Q: What does PBE give for SiNb₂N₃ (space group P3̄m1)?
A: The N(E) within ~0.4 eV of EF is 0.333 states/eV per atom.

Q: What does r2SCAN give for C14 ZrMn2 (space group P63/mmc) (+1.5% uniaxial strain along [11-20]) (remark: doubtful)?
A: The N(E) within ~0.4 eV of EF is 0.860 states/eV per atom, the degree of spin polarisation around EF is -1.07 % and the maximum site-projected spin moment is 2.253 μ_B.

Q: What does PBEsol give for Hf₃TiO₈ (space group P4̄m2) (at 12 GPa)?
A: The CBM effective mass is 1.21 m_e.

Q: What does PBEsol give for NiB (space group P6₃/mmc) ((0001) in-plane biaxial strain of +1%)?
A: The wavenumber of the lowest-lying optical phonon at the Brillouin zone centre (negative if imaginary) is 203.5 cm⁻¹.

Task: estimate the r2SCAN result for NbAg3 (space group Pm-3m).
Answer: N(E) within ~0.2 eV of EF 2.085 states/eV per atom and average electron speed at the Fermi level 1.837 10⁵ m/s

Q: What does r²SCAN+rVV10 give for MoSeO₆ (space group Pmn2₁) (remark: doubtful)?
A: The N(E) within ~0.4 eV of EF is 0.157 states/eV per atom.

Task: estimate the MACE-MPA-0 (machine-learned potential) result for Ta2Nb4C3 (space group C2/m) (C2/m order with 44% unlike pairs).
Answer: energy measured from that of the C2/m ordering with an unlike-pair fraction of 50% -1.855 meV atom⁻¹

Task: estimate the PBE result for cubic perovskite SrSnO₃.
Answer: CBM effective mass 0.18 m_e

Task: estimate the PBE result for SnSi₁₁ (space group Cm) (at 8 GPa).
Answer: theoretical energy gap 0.00 eV

Task: estimate the SevenNet-0+D3(BJ) (machine-learned potential) result for orthorhombic BaBr₂ (at 4 GPa).
Answer: atomic volume 30.2 Å³/atom
In experiments on BaBr2 (Pnma) at ambient pressure, the volume is 33.90 Å³/atom (diffraction).

Task: estimate the PBE+D3(BJ) result for Hf₃ZrS₅Se₃ (space group Cm).
Answer: reciprocal of the direction-averaged inverse hole effective mass 0.263 m_e

Task: estimate the HSE06@PBE result for cubic AlF₃ (under uniaxial strain of +3% in the [001] direction, other dimensions fixed).
Answer: theoretical energy gap 9.70 eV
In the lab, unstrained AlF3 (R-3c) shows a band gap of 11.0 eV (approximate value).